Relaxed structures from a DFT study of Li on Ge's site in GeO2 (P3121)

They can include metastable forms and reference structures, such as a clean host or a free molecule. Learned potentials proposed many of the starting structures, and made any amorphous part.

A periodic cell (Ge53LiO108, charge -2, atomic moments summing to 0.8 μB), relaxed in r2SCAN:
162
Lattice="7.4813 -4.3193 -11.3487 0 8.6387 -11.3487 7.4813 4.3193 11.3487" pbc="T T T"
O 8.082 2.548 -17.485
Ge 6.41 2.386 -17.023
O 5.753 3.949 -16.528
O 6.164 1.331 -15.619
O 3.71 5.663 -15.635
O 8.699 5.663 -15.623
Ge 7.211 0.002 -15.134
Ge 4.743 4.329 -15.137
Ge 9.723 4.315 -15.148
O 8.67 3.003 -14.634
O 6.179 7.302 -14.644
O 11.183 7.307 -14.635
O 8.226 0.388 -13.746
O 5.714 4.706 -13.712
O 10.731 4.684 -13.74
Ge 8.852 1.945 -13.23
Ge 11.38 6.241 -13.235
Ge 6.31 6.284 -13.197
O 5.544 1.727 -12.744
O 7.998 6.03 -12.744
O 3.073 6.152 -12.663
O 8.03 2.686 -11.852
O 10.522 6.932 -11.851
O 5.535 7.009 -11.803
Ge 8.849 6.71 -11.36
Ge 6.365 2.424 -11.337
Ge 11.351 2.37 -11.328
Ge 8.789 -1.906 -11.238
Ge 3.842 6.914 -11.228
O 8.166 -0.222 -10.985
O 10.719 3.943 -10.851
O 5.725 3.997 -10.88
O 13.177 8.232 -10.871
O 8.247 8.286 -10.857
O 3.286 8.482 -10.703
O 13.542 5.518 -9.992
O 11.162 1.313 -9.927
O 6.174 1.392 -9.924
O 3.694 5.716 -9.924
O 8.676 5.66 -9.948
O 8.378 -2.731 -9.817
Ge 7.218 0.012 -9.523
Ge 9.716 4.331 -9.453
Ge 4.709 4.371 -9.482
Ge 7.23 8.648 -9.457
Ge 12.217 8.647 -9.46
Li 1.792 8.654 -9.44
O 0.888 7.099 -9.086
O 3.681 3.021 -8.992
O 8.672 3.005 -8.965
O 6.204 7.309 -8.974
O 6.06 -1.182 -8.926
O 11.162 7.329 -8.948
O 3.296 8.811 -8.213
O 8.23 0.363 -8.099
O 5.746 4.682 -8.078
O 8.255 9.007 -8.061
O 13.188 9.059 -8.057
O 10.714 4.703 -8.046
Ge 1.305 6.246 -7.684
Ge 6.398 -2.336 -7.636
Ge 8.851 1.918 -7.583
Ge 3.874 1.963 -7.592
Ge 6.341 6.256 -7.566
Ge 11.359 6.267 -7.556
O 8.022 -2.645 -7.063
O 5.539 1.711 -7.084
O 10.523 1.694 -7.077
O 2.982 5.948 -7.112
O 8.016 6.02 -7.061
O 13.019 6.011 -7.053
O 10.564 -1.825 -6.25
O 5.573 -1.684 -6.189
O 3.05 2.621 -6.176
O 8.037 2.618 -6.177
O 13.027 2.604 -6.172
O 5.495 6.91 -6.169
O 10.52 6.955 -6.16
Ge 8.9 -1.958 -5.71
Ge 3.911 -1.91 -5.687
Ge 1.375 2.38 -5.687
Ge 6.365 2.384 -5.679
Ge 11.356 2.376 -5.679
Ge 3.793 6.671 -5.744
Ge 8.848 6.72 -5.673
O 3.262 -0.354 -5.177
O 8.286 -0.38 -5.193
O 0.743 3.935 -5.175
O 5.729 3.944 -5.176
O 10.726 3.947 -5.187
O 3.234 8.258 -5.209
O 8.225 8.287 -5.178
O 1.196 1.322 -4.284
O 6.208 1.307 -4.291
O 11.164 1.321 -4.276
O 3.661 5.648 -4.296
O 8.677 5.655 -4.271
O 6.179 9.986 -4.279
Ge 2.249 0.009 -3.772
Ge 7.242 -0.034 -3.809
Ge 12.223 -0.001 -3.782
Ge 4.694 4.322 -3.789
Ge 9.721 4.324 -3.786
Ge 7.238 8.68 -3.764
O 3.668 2.991 -3.283
O 8.677 2.994 -3.3
O 13.648 2.991 -3.298
O 6.203 7.34 -3.281
O 11.163 7.329 -3.294
O 8.703 11.621 -3.299
O 3.236 0.387 -2.358
O 8.229 0.36 -2.395
O 13.232 0.376 -2.389
O 5.726 4.703 -2.399
O 10.727 4.702 -2.385
O 8.283 9.025 -2.38
Ge 8.848 1.928 -1.899
Ge 13.891 1.937 -1.891
Ge 6.36 6.262 -1.893
Ge 11.355 6.273 -1.892
Ge 8.892 10.604 -1.861
Ge 3.795 1.976 -1.829
O 5.495 1.734 -1.397
O 10.519 1.694 -1.408
O 0.598 1.77 -1.425
O 3.046 6.028 -1.394
O 8.033 6.026 -1.396
O 5.559 10.33 -1.382
O 8.017 2.629 -0.511
O 13.017 2.637 -0.515
O 2.981 2.712 -0.468
O 5.536 6.937 -0.487
O 10.52 6.954 -0.494
O 8.011 11.294 -0.512
Ge 6.342 2.396 -0.004
Ge 11.357 2.385 -0.013
Ge 8.847 6.73 0.009
Ge 6.387 10.988 0.059
O 5.744 3.971 0.502
O 10.712 3.951 0.473
O 8.221 8.285 0.518
O 11.16 1.327 1.383
O 6.208 1.351 1.41
O 8.671 5.647 1.395
Ge 4.712 4.282 1.91
Ge 9.717 4.322 1.882
Ge 7.215 8.637 1.946
O 3.696 2.939 2.355
O 8.678 2.993 2.38
O 6.174 7.259 2.356
O 5.73 4.655 3.307
O 10.721 4.71 3.279
O 8.176 8.88 3.396
Ge 3.85 1.741 3.657
Ge 8.856 1.944 3.793
Ge 6.368 6.228 3.769
O 5.545 1.651 4.227
O 10.53 1.72 4.279
O 8.033 5.962 4.283
O 8.006 2.624 5.179
Ge 6.316 2.37 5.627
O 5.715 3.946 6.144

A periodic cell (Ge53LiO108, atomic moments summing to 0.9 μB), relaxed in r2SCAN:
162
Lattice="7.4813 -4.3193 -11.3487 0 8.6387 -11.3487 7.4813 4.3193 11.3487" pbc="T T T"
Li 8.852 5.271 -20.086
O 5.792 4.809 -19.468
O 8.124 2.676 -17.59
Ge 6.457 2.436 -17.073
O 5.807 3.98 -16.527
O 6.239 1.372 -15.686
O 8.719 5.657 -15.711
O 3.66 5.557 -15.608
Ge 7.237 0.021 -15.17
Ge 4.743 4.255 -15.15
Ge 9.777 4.356 -15.168
O 8.71 3.042 -14.692
O 6.223 7.289 -14.643
O 11.211 7.324 -14.638
O 8.278 0.441 -13.818
O 5.698 4.662 -13.69
O 10.764 4.707 -13.743
Ge 6.535 6.196 -13.317
Ge 11.424 6.259 -13.251
Ge 8.816 2.02 -13.249
O 3.133 5.62 -12.798
O 8.202 5.985 -12.832
O 5.515 1.602 -12.724
O 7.893 2.886 -11.997
O 5.617 6.615 -11.842
O 10.624 6.95 -11.829
Ge 4.341 5.447 -11.563
Ge 8.77 -1.507 -11.456
Ge 8.946 6.69 -11.376
Ge 6.37 2.295 -11.345
O 8.116 0.148 -11.215
O 5.408 3.868 -10.897
O 8.2 8.216 -10.925
O 13.321 8.263 -10.867
O 10.787 3.947 -10.845
O 8.729 5.644 -9.974
O 11.192 1.286 -9.948
O 6.289 1.403 -9.857
O 3.675 5.426 -9.929
O 13.687 5.633 -9.949
O 8.201 -1.918 -9.838
O 2.101 7.861 -9.827
Ge 7.339 -0.146 -9.57
Ge 7.223 8.557 -9.486
Ge 12.274 8.664 -9.493
Ge 9.777 4.326 -9.449
Ge 4.656 4.128 -9.209
O 8.706 3.019 -8.987
O 6.233 7.179 -9.005
O 11.227 7.345 -8.978
O 1.074 7.548 -8.983
O 5.937 -1.001 -8.814
O 3.663 2.773 -8.806
O 8.34 0.325 -8.166
O 0.874 4.755 -8.155
O 10.793 4.713 -8.059
O 8.245 8.913 -8.088
O 5.851 4.556 -8.017
O 2.975 9.031 -7.923
Ge 1.48 6.332 -7.651
Ge 6.27 -2.21 -7.582
Ge 8.873 1.894 -7.631
Ge 6.441 6.179 -7.572
Ge 11.415 6.285 -7.582
Ge 3.856 1.689 -7.406
O 3.139 6.036 -7.162
O 7.961 -2.523 -7.123
O 10.555 1.724 -7.121
O 8.113 5.941 -7.084
O 13.104 6.087 -7.127
O 5.545 1.529 -6.982
O 10.576 -1.606 -6.192
O 8.042 2.58 -6.218
O 13.05 2.606 -6.154
O 5.616 6.865 -6.176
O 10.584 6.947 -6.167
O 5.487 -1.72 -6.08
O 3.058 2.458 -6.037
Ge 8.908 -1.897 -5.756
Ge 6.397 2.33 -5.658
Ge 11.364 2.374 -5.703
Ge 3.924 6.709 -5.713
Ge 8.912 6.672 -5.685
Ge 3.811 -1.986 -5.639
Ge 1.362 2.275 -5.597
O 8.216 -0.356 -5.237
O 0.757 3.876 -5.197
O 5.717 3.889 -5.206
O 10.736 3.941 -5.194
O 8.229 8.224 -5.215
O 3.373 8.275 -5.157
O 3.208 -0.424 -5.093
O 3.667 5.597 -4.36
O 11.184 1.318 -4.299
O 8.709 5.635 -4.269
O 6.202 9.929 -4.256
O 6.228 1.336 -4.206
Ge 7.269 -0.016 -3.798
Ge 12.25 0.01 -3.799
Ge 4.685 4.267 -3.82
Ge 9.711 4.267 -3.799
Ge 7.215 8.566 -3.807
Ge 2.212 -0.071 -3.674
O 8.66 2.942 -3.32
O 3.633 2.956 -3.289
O 13.627 3.065 -3.296
O 6.175 7.228 -3.325
O 11.217 7.224 -3.303
O 8.774 11.47 -3.186
O 8.286 0.313 -2.393
O 13.253 0.411 -2.396
O 5.676 4.631 -2.401
O 10.695 4.61 -2.369
O 8.231 8.841 -2.386
O 3.182 0.363 -2.267
Ge 8.869 1.901 -1.903
Ge 13.855 1.991 -1.91
Ge 6.347 6.181 -1.912
Ge 11.335 6.169 -1.891
Ge 3.814 1.954 -1.842
Ge 8.931 10.353 -1.832
O 5.485 1.673 -1.365
O 10.55 1.712 -1.424
O 0.576 1.849 -1.421
O 8.007 5.889 -1.392
O 2.989 6.056 -1.377
O 5.619 10.338 -1.423
O 8.03 2.57 -0.505
O 13.033 2.659 -0.49
O 5.548 6.895 -0.51
O 10.485 6.916 -0.527
O 3.018 2.696 -0.449
O 8.142 11.075 -0.437
Ge 6.36 2.345 0.014
Ge 11.36 2.405 -0.016
Ge 8.821 6.613 -0.005
Ge 3.881 6.677 0.013
Ge 6.434 10.998 -0.005
O 5.784 3.925 0.518
O 10.702 3.953 0.51
O 8.218 8.198 0.46
O 6.177 1.243 1.385
O 11.183 1.309 1.352
O 8.678 5.608 1.439
Ge 9.68 4.242 1.921
Ge 4.745 4.267 1.916
Ge 7.26 8.629 1.882
O 3.75 2.922 2.386
O 8.64 2.891 2.357
O 6.225 7.321 2.422
O 5.776 4.668 3.295
O 10.627 4.504 3.395
Ge 3.85 1.809 3.782
Ge 8.838 1.852 3.778
Ge 6.395 6.226 3.798
O 5.558 1.641 4.274
O 10.512 1.633 4.288
O 8.064 5.97 4.297
O 8.048 2.546 5.194
Ge 6.359 2.336 5.668
O 5.802 3.928 6.18
O 8.597 5.528 7.142

A periodic cell (Ge53LiO108, charge +2, atomic moments summing to 0.8 μB), relaxed in r2SCAN with forces of up to 0.37 eV/Å left:
162
Lattice="7.4813 -4.3193 -11.3487 0 8.6387 -11.3487 7.4813 4.3193 11.3487" pbc="T T T"
O 7.944 2.458 -17.495
Ge 6.245 2.398 -16.978
O 5.695 3.985 -16.54
O 8.619 5.615 -15.596
O 3.672 5.717 -15.644
O 6.261 1.356 -15.517
Ge 7.242 -0.011 -15.122
Ge 9.699 4.315 -15.132
Ge 4.692 4.387 -15.118
O 8.72 2.892 -14.665
O 11.167 7.227 -14.622
O 6.161 7.315 -14.638
O 5.782 4.679 -13.774
O 10.719 4.616 -13.728
O 8.348 0.274 -13.643
Ge 8.911 2.025 -13.162
Ge 6.39 6.247 -13.237
Ge 11.38 6.176 -13.211
O 5.561 1.692 -12.769
O 8.087 5.993 -12.803
O 3.11 6.054 -12.781
Ge 8.818 -1.076 -12.251
O 7.997 2.645 -11.821
O 5.63 6.865 -11.796
O 10.564 6.876 -11.818
Ge 8.873 6.668 -11.376
Ge 3.882 6.908 -11.396
Ge 6.304 2.413 -11.338
O 3.379 8.503 -11.1
O 5.73 3.993 -10.88
O 13.229 8.223 -10.85
O 8.29 8.255 -10.88
O 8.346 -0.201 -10.845
O 10.718 3.889 -10.845
O 6.128 1.301 -9.973
O 8.655 5.62 -9.968
O 3.652 5.784 -10.004
O 11.154 1.248 -9.888
O 13.771 5.677 -9.824
O 8.661 -3.42 -9.475
Ge 7.219 0.014 -9.484
Ge 9.68 4.285 -9.465
Ge 4.658 4.439 -9.543
Ge 7.263 8.597 -9.497
Ge 12.206 8.602 -9.459
O 6.289 -1.419 -9.08
O 3.673 3.042 -9.064
O 1.827 8.602 -9.06
O 8.65 2.942 -8.984
O 6.162 7.329 -8.993
O 11.18 7.262 -8.968
O 8.207 0.343 -8.066
O 10.684 4.641 -8.056
O 5.65 4.716 -8.096
O 3.381 8.888 -8.08
O 8.216 8.999 -8.074
O 13.212 8.992 -8.055
Ge 3.903 1.989 -7.677
Ge 6.338 -2.381 -7.587
Ge 8.848 1.911 -7.564
Ge 11.294 6.211 -7.557
Ge 6.328 6.254 -7.599
O 5.538 1.737 -7.091
O 10.514 1.653 -7.057
O 7.987 6.006 -7.076
O 7.988 -2.626 -7.025
O 12.936 5.908 -6.967
O 5.49 10.285 -7.017
O 2.984 5.71 -6.782
Ge 1.297 5.337 -6.659
O 2.999 2.701 -6.305
O 5.492 -1.611 -6.243
O 8.041 2.615 -6.163
O 13.001 2.607 -6.163
O 10.481 6.944 -6.178
O 5.485 6.997 -6.23
O 10.453 -1.659 -6.127
Ge 1.412 2.255 -5.752
Ge 3.832 -1.896 -5.726
Ge 6.361 2.422 -5.685
Ge 11.323 2.366 -5.66
Ge 8.809 6.712 -5.679
Ge 8.78 -1.92 -5.621
Ge 3.893 6.69 -5.596
O 3.106 -0.349 -5.277
O 0.848 4.011 -5.255
O 8.187 -0.341 -5.155
O 10.72 3.946 -5.183
O 5.763 4.016 -5.216
O 3.158 8.245 -5.224
O 8.189 8.281 -5.188
O 6.146 1.375 -4.273
O 8.651 5.654 -4.272
O 11.17 1.317 -4.241
O 1.226 1.42 -4.231
O 6.173 9.963 -4.217
O 3.785 5.725 -4.119
Ge 12.164 -0.065 -3.797
Ge 2.206 -0.018 -3.796
Ge 7.168 0.035 -3.759
Ge 4.814 4.335 -3.764
Ge 9.702 4.332 -3.789
Ge 7.24 8.642 -3.741
O 3.753 2.978 -3.4
O 13.719 2.956 -3.378
O 8.671 2.997 -3.29
O 6.203 7.3 -3.261
O 11.184 7.319 -3.325
O 8.615 11.678 -3.236
O 3.313 0.363 -2.493
O 13.206 0.312 -2.405
O 8.199 0.38 -2.368
O 10.75 4.692 -2.41
O 8.285 9.013 -2.373
O 5.805 4.646 -2.339
Ge 3.93 1.914 -1.987
Ge 8.875 1.931 -1.902
Ge 13.756 1.892 -1.938
Ge 6.407 6.237 -1.867
Ge 11.363 6.264 -1.917
Ge 8.908 10.583 -1.857
O 0.501 1.821 -1.459
O 5.566 1.702 -1.411
O 10.544 1.671 -1.411
O 8.083 6.018 -1.392
O 3.033 5.913 -1.286
O 5.558 10.227 -1.337
O 3.02 2.85 -0.758
O 12.989 2.668 -0.567
O 8.079 2.628 -0.478
O 5.561 6.899 -0.459
O 10.569 6.952 -0.499
O 8.062 11.216 -0.439
Ge 6.407 2.396 -0.025
Ge 11.336 2.377 0
Ge 8.903 6.711 0.008
Ge 6.394 10.968 0.035
Ge 3.915 6.644 0.084
O 5.721 3.917 0.52
O 10.714 3.943 0.489
O 8.229 8.259 0.515
O 6.168 1.262 1.332
O 11.189 1.314 1.398
O 8.679 5.66 1.409
Li 4.237 0.764 1.508
Ge 4.691 4.211 1.924
Ge 9.704 4.315 1.888
Ge 7.214 8.556 1.916
O 3.742 2.777 2.348
O 8.643 3.001 2.384
O 6.132 7.242 2.377
O 5.665 4.599 3.343
O 10.734 4.723 3.266
O 8.274 8.717 3.338
Ge 8.833 1.927 3.774
Ge 6.284 6.181 3.782
Ge 3.798 1.866 3.897
O 10.511 1.686 4.239
O 7.955 5.901 4.296
O 8.012 2.603 5.184
Ge 6.354 2.345 5.705
O 5.707 3.922 6.159

A periodic cell (Ge53LiO108, charge -3), relaxed in r2SCAN with forces of up to 0.18 eV/Å left:
162
Lattice="7.4813 -4.3193 -11.3487 0 8.6387 -11.3487 7.4813 4.3193 11.3487" pbc="T T T"
O 8.076 2.586 -17.546
Ge 6.419 2.409 -17.05
O 5.756 3.965 -16.548
O 3.737 5.682 -15.659
O 6.158 1.357 -15.642
O 8.69 5.684 -15.541
Ge 7.181 0.012 -15.156
Ge 4.773 4.357 -15.139
Ge 9.734 4.356 -15.023
O 6.212 7.28 -14.676
O 8.662 3.04 -14.566
O 11.236 7.292 -14.605
O 8.184 0.393 -13.76
O 5.794 4.7 -13.743
O 10.725 4.713 -13.601
Ge 8.822 1.928 -13.204
Ge 6.384 6.281 -13.218
Ge 11.468 6.257 -13.185
O 8.078 6.04 -12.758
O 3.175 6.137 -12.767
O 5.515 1.721 -12.732
O 8.006 2.647 -11.811
O 5.62 7.009 -11.83
O 10.608 6.953 -11.804
Ge 8.924 6.71 -11.365
Ge 6.33 2.418 -11.321
Ge 3.879 7.035 -11.349
Ge 8.834 -1.952 -11.223
O 8.167 -0.27 -10.967
O 3.281 8.565 -10.965
O 5.7 3.998 -10.899
O 13.245 8.249 -10.862
O 8.349 8.296 -10.864
O 10.739 3.796 -10.767
O 13.55 5.548 -9.997
O 8.729 5.643 -9.97
O 3.708 5.828 -10.017
O 11.067 1.114 -9.885
O 6.139 1.357 -9.928
O 8.478 -2.794 -9.797
Ge 7.207 -0.008 -9.525
Ge 4.673 4.472 -9.533
Li 2.024 8.599 -9.531
Ge 7.303 8.647 -9.484
Ge 12.268 8.647 -9.457
Ge 9.719 4.297 -9.428
O 0.889 7.133 -9.163
O 3.636 3.12 -9.035
O 6.292 7.295 -9.031
O 6.1 -1.25 -8.936
O 8.623 3.022 -8.914
O 11.181 7.354 -8.945
O 8.176 0.366 -8.079
O 5.719 4.729 -8.123
O 8.303 9.019 -8.071
O 10.716 4.71 -8.031
O 13.237 9.041 -8.042
Ge 1.286 6.272 -7.758
Ge 3.846 2.047 -7.651
Ge 6.474 -2.365 -7.618
Ge 6.344 6.283 -7.589
Ge 11.352 6.283 -7.557
O 3.409 8.554 -7.637
Ge 8.795 1.915 -7.548
O 2.934 5.944 -7.156
O 10.472 1.682 -7.058
O 5.504 1.778 -7.126
O 8.008 6.003 -7.056
O 13.014 6.027 -7.066
O 8.092 -2.643 -7.014
O 10.609 -1.769 -6.151
O 5.631 -1.686 -6.192
O 12.986 2.597 -6.197
O 2.995 2.662 -6.233
O 5.506 7.007 -6.234
O 10.505 6.967 -6.163
O 7.993 2.615 -6.14
Ge 3.739 7.007 -6
Ge 1.323 2.404 -5.754
Ge 3.961 -1.899 -5.711
Ge 6.3 2.415 -5.683
Ge 11.328 2.357 -5.671
Ge 8.83 6.73 -5.678
Ge 8.944 -1.956 -5.634
O 8.323 -0.362 -5.167
O 3.291 -0.34 -5.249
O 0.684 3.943 -5.214
O 10.712 3.936 -5.185
O 5.678 3.982 -5.215
O 8.186 8.287 -5.182
O 3.328 8.426 -5.026
O 3.639 5.849 -4.519
O 6.138 1.277 -4.345
O 11.167 1.299 -4.268
O 8.674 5.675 -4.268
O 6.27 10.076 -4.205
Ge 2.265 0.046 -3.856
Ge 4.565 4.501 -3.928
Ge 7.221 -0.013 -3.832
Ge 12.251 -0.005 -3.773
Ge 9.706 4.335 -3.791
Ge 7.267 8.713 -3.727
O 8.67 3.003 -3.301
O 13.632 2.999 -3.298
O 3.593 3.135 -3.334
O 11.18 7.366 -3.297
O 8.749 11.651 -3.338
O 6.154 7.463 -3.202
O 3.271 0.494 -2.494
O 5.624 4.776 -2.519
O 8.168 0.395 -2.392
O 13.236 0.394 -2.368
O 10.728 4.72 -2.406
O 8.384 9.037 -2.403
Ge 8.826 1.944 -1.895
Ge 13.905 1.954 -1.887
Ge 3.776 2.076 -1.906
Ge 6.289 6.273 -1.911
Ge 11.339 6.296 -1.905
Ge 8.988 10.63 -1.908
O 5.476 1.803 -1.472
O 10.497 1.689 -1.407
O 0.61 1.778 -1.425
O 3.008 5.967 -1.368
O 7.972 6.012 -1.438
O 5.655 10.356 -1.364
O 13.018 2.641 -0.515
O 7.984 2.658 -0.521
O 2.98 2.778 -0.511
O 10.467 6.956 -0.521
O 8.102 11.305 -0.549
O 5.495 6.813 -0.425
Ge 6.307 2.371 -0.033
Ge 11.359 2.371 -0.021
Ge 8.79 6.719 -0.039
Ge 3.837 6.525 0.092
Ge 6.498 11.018 0.078
O 10.699 3.939 0.443
O 8.141 8.259 0.484
O 5.67 3.897 0.558
O 8.627 5.63 1.343
O 6.245 1.311 1.371
O 11.195 1.313 1.377
Ge 9.708 4.341 1.847
Ge 7.165 8.614 1.931
Ge 4.63 4.087 1.985
O 6.102 7.249 2.343
O 8.7 3.004 2.38
O 3.732 2.669 2.468
O 10.73 4.782 3.207
O 5.658 4.609 3.334
O 8.139 8.898 3.361
Ge 6.296 6.194 3.74
Ge 8.907 1.953 3.785
Ge 3.892 1.563 3.89
O 10.589 1.734 4.246
O 7.979 5.978 4.219
O 5.636 1.661 4.306
O 8.095 2.653 5.186
Ge 6.413 2.414 5.675
O 5.786 3.987 6.173
O 8.642 5.632 6.972

A periodic cell (Ge23LiO48, charge -3), relaxed in r2SCAN with forces of up to 0.19 eV/Å left:
72
Lattice="-4.9875 -8.6387 0 -9.9751 0 0 0 0 -11.3487" pbc="T T T"
O -11.641 -8.466 -11.279
Ge -11.019 -2.059 -11.253
Ge -3.892 -6.099 -11.114
O -4.411 -4.391 -10.964
O -1.665 -0.448 -10.906
O -9.337 -4.754 -10.809
O -6.315 -2.485 -10.038
O -8.617 -7.292 -9.937
O -11.359 -3.153 -9.912
O -4.384 -6.961 -9.688
Ge -5.385 -3.898 -9.566
Ge -7.541 -8.591 -9.469
Li -13.035 -8.436 -9.274
Ge -10.3 -4.465 -9.339
O -9.056 -1.364 -9.079
O -6.427 -5.22 -9.009
O -3.566 -1.268 -8.912
O -11.317 -5.783 -8.816
O -6.508 -8.101 -8.152
O -4.303 -3.783 -8.157
Ge -5.762 -6.507 -7.953
O -9.24 -4.035 -8.007
O -11.688 -8.485 -7.917
Ge -8.641 -2.355 -7.768
Ge -11.065 -6.968 -7.473
Ge -3.528 -2.34 -7.523
O -6.947 -2.682 -7.236
O -9.309 -6.987 -7.138
O -4.213 -6.75 -7.145
O -1.926 -2.79 -6.966
O -6.708 -6.018 -6.397
O -4.451 -1.634 -6.195
O -9.306 -1.937 -6.137
O -11.75 -6.138 -6
Ge -6.179 -1.88 -5.886
Ge -8.348 -6.297 -5.84
Ge -13.469 -6.234 -5.638
Ge -10.928 -2.248 -5.572
O -4.074 -4.638 -5.151
O -6.808 -0.387 -5.209
O -9.137 -4.905 -5.065
O -1.541 -0.643 -5.13
O -6.277 -2.967 -4.452
O -8.524 -7.407 -4.446
O -13.869 -7.357 -4.312
O -11.194 -3.341 -4.215
Ge -5.22 -4.234 -3.868
Ge -7.86 -0.079 -3.837
Ge -2.599 -0.103 -3.843
Ge -10.207 -4.727 -3.649
O -6.236 -5.604 -3.394
O -8.908 -1.427 -3.352
O -3.654 -1.403 -3.318
O -11.288 -5.905 -2.951
O -11.84 -8.444 -2.439
O -6.659 -8.241 -2.421
O -9.109 -4.123 -2.362
O -4.309 -3.897 -2.394
Ge -6.105 -6.636 -1.962
Ge -8.6 -2.493 -1.959
Ge -3.58 -2.391 -1.846
O -6.909 -2.514 -1.456
Ge -11.347 -7.071 -1.416
O -9.562 -7.068 -1.278
O -4.5 -6.827 -1.3
O -1.931 -2.684 -1.324
O -7.04 -5.927 -0.638
O -4.435 -1.538 -0.575
O -9.397 -1.836 -0.53
O -12.177 -5.932 -0.324
Ge -6.172 -1.488 -0.174
Ge -8.649 -6.27 -0.018

A periodic cell (Ge53LiO108, charge -3), relaxed in r2SCAN with forces of up to 0.17 eV/Å left:
162
Lattice="7.4813 -4.3193 -11.3487 0 8.6387 -11.3487 7.4813 4.3193 11.3487" pbc="T T T"
O 5.88 4.75 -19.503
O 8.165 2.513 -17.468
Ge 6.494 2.336 -17.021
O 5.85 3.899 -16.534
O 3.865 5.682 -15.742
O 6.188 1.269 -15.635
O 8.746 5.595 -15.603
Ge 4.821 4.327 -15.174
Ge 7.23 -0.041 -15.093
Ge 9.741 4.244 -15.084
O 6.287 7.204 -14.733
O 8.643 2.971 -14.561
O 11.199 7.283 -14.595
O 10.735 4.65 -13.673
O 5.781 4.673 -13.73
O 8.147 0.375 -13.649
Ge 11.396 6.211 -13.202
Ge 6.391 6.255 -13.243
Ge 8.798 1.926 -13.147
O 5.503 1.785 -12.718
O 8.064 6.023 -12.727
O 3.109 6.071 -12.729
O 5.599 7.046 -11.899
O 7.976 2.735 -11.803
O 10.563 6.922 -11.812
Ge 3.866 7.096 -11.458
Ge 11.334 2.328 -11.253
Ge 6.286 2.567 -11.339
Ge 8.881 6.734 -11.336
Ge 8.652 -1.879 -11.071
O 8.116 -0.165 -10.883
O 5.639 4.149 -10.936
O 13.206 8.252 -10.941
O 10.734 3.922 -10.793
O 8.28 8.309 -10.832
O 13.616 5.628 -9.969
O 3.739 6.043 -10
O 6.095 1.567 -9.898
O 8.702 5.689 -9.923
O 11.143 1.295 -9.838
O 8.161 -2.724 -9.646
Ge 7.129 0.2 -9.471
Ge 4.647 4.618 -9.537
Ge 12.3 8.666 -9.488
Ge 9.735 4.362 -9.412
Ge 7.312 8.693 -9.394
Li 1.965 8.775 -9.303
O 1.054 7.162 -9.082
O 3.623 3.257 -9.025
O 6.049 -1.079 -8.935
O 8.67 3.067 -8.892
O 6.264 7.381 -8.898
O 11.239 7.37 -8.931
O 3.318 0.567 -8.159
O 5.717 4.778 -8.134
O 8.148 0.476 -8.04
O 10.747 4.743 -8.017
O 3.328 8.796 -7.997
O 8.392 9.029 -8.041
Ge 6.711 -2.351 -7.873
Ge 3.895 2.156 -7.662
Ge 1.43 6.288 -7.681
Ge 8.83 1.996 -7.498
Ge 6.349 6.295 -7.514
Ge 11.418 6.302 -7.544
O 8.253 -2.609 -7.073
O 5.556 1.879 -7.147
O 8.033 6.005 -7.051
O 13.077 6.013 -7.06
O 10.502 1.717 -7.021
O 3.057 5.861 -7.047
O 5.822 -1.777 -6.339
O 13.051 2.621 -6.153
O 3.076 2.68 -6.185
O 10.55 6.97 -6.154
O 10.735 -1.829 -6.06
O 8.004 2.693 -6.098
O 5.526 6.805 -6.048
Ge 4.167 -1.93 -5.821
Ge 1.42 2.365 -5.686
Ge 8.878 6.705 -5.672
Ge 9.04 -1.977 -5.643
Ge 6.319 2.391 -5.638
Ge 11.392 2.357 -5.639
Ge 3.829 6.504 -5.606
O 3.406 -0.406 -5.328
O 8.201 8.246 -5.173
O 8.45 -0.386 -5.128
O 0.801 3.901 -5.103
O 10.767 3.926 -5.135
O 3.3 8.096 -5.063
O 5.601 3.836 -4.979
O 1.272 1.209 -4.37
O 6.189 1.179 -4.37
O 11.219 1.281 -4.254
O 8.705 5.647 -4.268
O 3.602 5.457 -4.179
O 6.234 9.979 -4.244
Ge 2.366 -0.1 -3.93
Ge 7.295 -0.07 -3.838
Ge 12.265 -0.056 -3.77
Ge 9.726 4.309 -3.765
Ge 7.232 8.623 -3.74
Ge 4.538 4.073 -3.552
O 8.77 11.542 -3.424
O 13.699 2.914 -3.29
O 8.678 2.983 -3.287
O 11.192 7.359 -3.333
O 6.16 7.32 -3.236
O 3.591 2.764 -2.919
O 3.349 0.17 -2.514
O 8.168 0.372 -2.359
O 10.725 4.729 -2.37
O 8.315 8.98 -2.388
O 13.24 0.33 -2.35
O 5.677 4.63 -2.295
Ge 8.8 1.935 -1.868
Ge 13.876 1.894 -1.85
Ge 6.296 6.206 -1.871
Ge 11.325 6.322 -1.911
Ge 8.941 10.581 -1.949
Ge 3.663 1.537 -1.418
O 10.473 1.694 -1.381
O 7.986 6.014 -1.397
O 5.585 10.288 -1.378
O 0.543 1.724 -1.261
O 2.98 5.989 -1.291
O 5.442 1.622 -1.243
O 8.059 11.303 -0.603
O 7.966 2.679 -0.509
O 12.981 2.659 -0.529
O 5.502 6.9 -0.454
O 10.466 7.011 -0.534
O 2.848 2.649 -0.285
Ge 11.331 2.397 -0.005
Ge 8.799 6.763 -0.02
Ge 6.444 11.014 0.006
O 3.357 0.114 0.057
Ge 6.313 2.397 0.054
O 10.695 3.971 0.46
O 8.174 8.316 0.492
O 5.682 3.954 0.575
O 11.198 1.321 1.38
O 8.656 5.692 1.379
O 6.3 1.411 1.517
Ge 9.737 4.399 1.88
Ge 4.677 4.245 2.006
Ge 7.242 8.701 1.961
O 8.75 3.058 2.438
O 6.173 7.346 2.389
O 3.683 2.928 2.541
O 5.75 4.699 3.341
O 8.237 8.938 3.383
Ge 3.923 1.665 3.813
Ge 8.988 1.97 3.815
Ge 6.387 6.274 3.77
O 10.68 1.72 4.199
O 5.672 1.673 4.262
O 8.063 6.028 4.252
O 8.135 2.619 5.215
Ge 6.442 2.365 5.668
O 5.832 3.934 6.204
